| Compound | Space group | System | expt. | Functional | Remark | Result |
|---|---|---|---|---|---|---|
| GaBNP | P3m1 | - | - | AM05 | - | directionally averaged hole effective mass (harmonic mean) 0.395 m_0 |
| B2 MgAu | - | - | volume 17.31 Å³/atom (diffraction) | r²SCAN | - | V/N 18 Å3/atom |
| antifluorite K2Se | - | at 1 GPa | - | PBEsol | - | computed VBM–CBM gap 2.2 eV |
| MoRhAl2 | P4/mmm | - | - | r²SCAN | - | E_f -0.5 eV per atom |
| rhombohedral GeTe | - | at 3 GPa | - | B3LYP | doubtful: the step to a band edge, which was taken from another method's bands, may not hold here | computed minimum direct band gap 0.913 eV |
| half-Heusler LiZnP | - | - | volume 16.08 Å³/atom (diffraction) | LDA | - | V/N 15 Å3/atom |
| delafossite CuGaO2 | - | - | - | vdW-DF-cx | - | lowest optical phonon frequency at Γ (imaginary shown as negative) 106.7 cm⁻¹ |
| c-BN | - | at 20 GPa | BN (cubic, F-43m) at ambient pressure: Poisson's ratio 0.15; BN (zinc blende, F-43m) at ambient pressure: longitudinal speed of sound 16000 m/s (orientational average, inelastic X-ray scattering); BN (zincblende, F-43m) at ambient pressure: transverse speed of sound 10780 m/s (orientational average, from measured elastic moduli), Debye temperature 1700 K | PBEsol | - | polycrystalline Poisson's ratio ν (Hill average) 0.148; polycrystalline longitudinal elastic wave velocity v_l 16.65 km s⁻¹; polycrystalline shear wave velocity 10.70 km s⁻¹; θ_D from the mean sound velocity 1971 K |
| A15 Nb3Sn | Pm-3n | - | - | AM05 | - | N(E) within ~0.4 eV of E_F 1.208 states/eV per atom |
| hexagonal close-packed Li | - | +1.5% uniaxial strain along [0001] | unstrained Li (P63/mmc): volume 21.34 Å³/atom (78 K, diffraction) | PBE | - | V/N 20 Å3/atom |
| AlB2-type LuB2 | P6/mmm | - | volume 11.26 Å³/atom (diffraction) | PBEsol | - | V/N 11 Å3/atom |
| LiPt5 | P6/mmm | - | - | PBEsol | - | E_f -0.1 eV per atom |